DFT results

WC predicts that CaInBr₆ in Fm3̄m has a theoretical VBM–CBM gap of 0.00 eV.

DFT (PBEsol) gives Sc₅GeTe₄ in I4/m a theoretical VBM–CBM gap of 0.00 eV.

DD-r2SCANH gives C₈H₄N₂Se₂ in P2₁/c a theoretical VBM–CBM gap of 4.84 eV.

DFT (PBEsol) gives AuAlSnSe4 in C2 (I-4 order) a theoretical VBM–CBM gap of 0.44 eV.

DD-PBE0 predicts that chalcopyrite MgSiP2 in I-42d has a theoretical VBM–CBM gap of 1.92 eV. Measurements on MgSiP2 (I-42d) find a band gap of 2.34 eV (chalcopyrite, UV-vis-NIR transmittance).

HSE06 hybrid DFT predicts that Ba3CaTi4O10 in I4/mmm (on the lattice of Ba3EuTi4O10) has a theoretical VBM–CBM gap of 0.00 eV.

PBEsol+SOC predicts that Fe3Pt in P2/m (on the lattice of Fe3Ni) has a theoretical VBM–CBM gap of 0.00 eV.

DFT-LDA predicts that Sn₂Pt₂S₃Se₅ in Pm (in the unit cell of Ti₂Pt₂S₃Se₅) has a theoretical VBM–CBM gap of 0.29 eV.

HSE03 gives Ti12CO3N2 in Cmm2 (at 5 GPa) a theoretical VBM–CBM gap of 0.00 eV.

PBEsol+D3(BJ) gives B₆As₅Sb in Pm (under biaxial strain of -2% in the (100) plane) a theoretical VBM–CBM gap of 0.58 eV.

GW (G0W0 from r2SCAN) predicts that ε-Bi₂O₃ ([100] axis strained uniaxially by +2%) has a theoretical VBM–CBM gap of 3.25 eV. In experiments on unstrained Bi2O3 (P21/c), the band gap is 2.8 eV (approximate).

evGW@r2SCAN gives YScRh₂Te₂ in P4̄m2 a theoretical VBM–CBM gap of 0.59 eV.

r2SCAN meta-GGA gives Nb₂Au₄Cd₃ in P3̄m1 a theoretical VBM–CBM gap of 0.00 eV.

r2SCAN meta-GGA predicts that TiPbSe in P4/nmm (on the lattice of TiGeSe) has a theoretical VBM–CBM gap of 0.00 eV.

HSE06@PBE predicts that Cd₄SnSiO₈ in P2/m (pressurized to 1.5 GPa) has a theoretical VBM–CBM gap of 2.23 eV.

DFT (PBEsol) gives Mg₃Ni₃P₄ in P4̄3m a theoretical VBM–CBM gap of 0.00 eV.